Computed values

Q: What does r²SCAN+SOC give for a Ge-for-Bi substitution (site 2 of 2) in rhombohedral barium bismuthate [R-3, rhombohedral] (site fraction 1/6) (remark: doubtful: it includes the strain energy of another functional's geometry)?
A: The energy of substitution is -1.89 eV.

Q: What does optB88-vdW give for a Re-for-Mn substitution in Mn3Pt [Pm-3m, cubic] (site fraction 1/24) (remark: doubtful)?
A: The average DOS within approximately ±0.4 eV of the Fermi level is 1.382 states/eV per atom, the degree of spin polarisation around E_F is 11.52 % and the max. atomic spin moment m_s is 1.072 μ_B.

Q: What does SOGGA give for Ta3W12Mo [C2/m, monoclinic]?
A: The average DOS within approximately ±0.4 eV of the Fermi level is 0.408 states/eV per atom.

Q: What does r²SCAN give for Na2Fe2OSe2(100) surface [I4/mmm, tetragonal] (8.0 Å slab)?
A: The WF is 3.59 eV.

Q: What does vdW-DF-cx give for a S-for-Se substitution in Mg2CuGaSe4 [I-42m, tetragonal] (site fraction 1/20) (remark: doubtful: it includes the strain energy of another functional's geometry)?
A: The energy of substitution is -0.44 eV.

Q: What does SCAN give for a sheet of In2Ga2S3Se [Cm] (1 layer) (remark: doubtful)?
A: The ionisation energy is 6.45 eV.

Task: estimate the SOGGA result for a neutral Sc-on-Te antisite defect in Sc2Te [I4/mmm, tetragonal] (periodic cell with 30 atoms).
Answer: average DOS within approximately ±0.4 eV of the Fermi level 1.040 states/eV per atom

Task: estimate the HSE06 result for a Sb-for-Al substitution in gahnite (zinc aluminate) (site fraction 1/16).
Answer: calculated largest energy gap near the Fermi level 3.281 eV and calculated ε(lowest unoccupied) − ε(highest occupied) 3.281 eV

Task: estimate the r²SCAN result for Ga substituting for Al in Zr3RhCu2Al3 [P-62m] (16.7% Ga).
Answer: a 6.566 Å, c 4.036 Å, average distance from the dopant site to its 12 nearest neighbors 2.860 Å and change in cell volume per atom -0.286 %

Q: What does MACE-MPA-0 (machine-learned potential) give for Mn5Fe [Cmmm]?
A: The V/N is 11.0 Å³ per atom.

Q: What does HSE06 give for a neutral Mo vacancy in Mo3Ni2N [P4132, cubic] (24-atom simulation cell, with respect to the elemental phases) (remark: doubtful: it includes the strain energy of another functional's geometry)?
A: The formation enthalpy is 2.98 eV.

Task: estimate the r²SCAN+rVV10 result for a neutral Sr vacancy in Sr2MnWO6 [P21/c] (40-atom cell, from the pure elements) (remark: not the ground state).
Answer: formation enthalpy 5.69 eV

Q: What does HSE06 give for a Cl-for-C substitution in Hf3CSb [Cmcm, orthorhombic] (site fraction 1/6)?
A: The energy of substitution is 1.80 eV.

Q: What does MS0 give for barium zincate(010) surface [Pna21, orthorhombic] (11.0 Å slab) (remark: doubtful: it includes the strain energy of another functional's geometry)?
A: The surface energy γ is 0.50 J/m^2.

Task: estimate the HSE06 result for an I-for-Te substitution in CdI2-type palladium ditelluride (dopant: I, 8.33%).
Answer: average DOS within approximately ±0.4 eV of the Fermi level 0.384 states/eV per atom

Task: estimate the GGA-PBEsol result for ZrTiTe3 [P-1, triclinic].
Answer: average DOS within approximately ±0.4 eV of the Fermi level 0.689 states/eV per atom

Task: estimate the r²SCAN result for La2Pt3GaSi4 [C222, orthorhombic].
Answer: a 6.066 Å, lattice parameter b 6.070 Å and c 9.994 Å

Task: estimate the HSE06 result for Ru2NiCu(110) surface [P4/mmm, tetragonal] (3.6 Å slab) (remark: doubtful).
Answer: average DOS within approximately ±0.2 eV of the Fermi level 0.946 states/eV per atom

Task: estimate the HSE12s result for SrLa2(10-10) surface [P-3m1, trigonal] (13.1 Å slab).
Answer: calculated energy gap 0.00 eV

Q: What does MACE-MPA-0 (machine-learned potential) give for C40 niobium disilicide(0001) surface (13.1 Å slab)?
A: The surface energy γ is 1.96 J/m^2.

Q: What does r²SCAN+D3(BJ) give for a neutral Al vacancy (next to 1 Ga and 3 Te) in ordered Ga0.75Al0.25Te0.25Se0.75 [P3m1, trigonal] (periodic cell with 64 atoms)?
A: The average outward breathing displacement of the defect's nearest neighbours is 0.034 Å and the max. displacement of host atoms is 0.786 Å.

Q: What does r²SCAN give for Fe2Ga3 [P-3m1]?
A: The a is 4.159 Å, the c is 4.933 Å, the theoretical density is 7.212 g/cc, the mean distance to the closest neighbouring atom is 2.419 Å and the shortest interatomic contact is 2.410 Å.

Task: estimate the SCAN+rVV10 result for a Cl-for-O substitution (2-fold site) in alpha-uranium trioxide [P-3m1, trigonal] (site fraction 1/27).
Answer: net magnetic moment of the simulation cell (spin only) 1 μ_B and max. atomic spin moment m_s 0.393 μ_B

Task: estimate the SOGGA result for ordered Mg0.4Hg0.2Zn0.4Se(100) surface [I-4m2, tetragonal] (6.2 Å slab).
Answer: ionisation energy 5.35 eV

Q: What does r²SCAN give for the (001) surface of Nb2NiGe2 [C2/m] (8.2 Å film)?
A: The average DOS within approximately ±0.2 eV of the Fermi level is 0.485 states/eV per atom.

Task: estimate the GGA-PBEsol result for Mn8N(111) surface [Fm-3m, cubic] (16.5 Å slab) (remark: doubtful).
Answer: WF 5.20 eV

Q: What does LDA give for MgLaNi2As2(11-20) surface [P-3m1, trigonal] (8.2 Å slab)?
A: The WF is 4.03 eV.

Q: What does r²SCAN+rVV10 give for VRuNiGa(100) surface [I-4m2, tetragonal] (3.8 Å slab)?
A: The surface energy γ is 2.64 J/m^2.

Task: estimate the rMS-RPBEl result for Mg6SeSTe4 [Cm, monoclinic].
Answer: electron effective mass m* 0.22 m_0

Task: estimate the HISS result for Cs2Cd2SPo2(010) surface [C2/m, monoclinic] (4.7 Å slab) (remark: doubtful: it includes the strain energy of another functional's geometry).
Answer: surface energy γ 0.25 J/m^2

Task: estimate the r²SCAN result for Cr3Si-type Nb3Pt.
Answer: V/N 17.3 Å³ per atom
Experimentally, Nb3Pt (Pm-3n) has a volume of 17.16 Å³/atom (diffraction).

Q: What does r²SCAN give for Ti5S4(110) surface [I4/m, tetragonal] (19.7 Å slab)?
A: The WF is 3.50 eV.